Formula, Symmetry, System, Method, Remark, Result, observed
CaLaTi2O6, #225, at 1.5 GPa, r2SCAN meta-GGA, -, V/N 11.7 Å3/atom, -
ScPb2PS6, #225, -, DFT (PBE), -, density of states within about 0.2 eV of the Fermi energy 0.451 states/eV per atom, -
wurtzite indium mononitride, -, -, DFT (PBE), -, V/N 16.5 Å3/atom, volume 15.39 Å³/atom (diffraction)
vanadium monoboride, #225, "-2.25% [110] uniaxial strain, lateral dimensions fixed", DFT-LDA, -, DOS at the Fermi level 0.258 states/eV per atom; mean Fermi velocity ⟨v_F⟩ 4.406 10⁵ m/s; E(ε) − E(0) 7.225 meV/atom; σ_uniaxial (tensile > 0) -11.16 GPa, -
Sn3PO4F3, #146, "+1.6% [1-100] uniaxial strain, lateral dimensions fixed", DFT (PBE), doubtful, hole effective mass (harmonic mean over directions) 4.162 m0, -
GaAl4P4As, #160, -, r2SCAN meta-GGA, -, hole effective mass (harmonic mean over directions) 0.346 m0, -
WMoGeSi3, P4mm, +1% biaxial strain in the (001) plane, MACE-MPA-0 (machine-learned potential), -, E(ε) − E(0) 4.724 meV/atom; average in-plane stress (tensile positive) 5.312 GPa, -
h-magnesium monoxide, #194, -, PET-OMAD-S (machine-learned potential), -, V/N 11.1 Å3/atom, MgO (Fm-3m): volume 9.34 Å³/atom (diffraction)